Calculated properties

Experimentally, Sb (Pm-3m) has a volume of 31.55 Å³/atom (diffraction). PBE+D3(BJ) gives Sb [Pm-3m] (started as R-3m) a volume per atom of 29 Å³/atom.
LDA predicts that AlB3N4 [Imm2] has a volume per atom of 10 Å³/atom.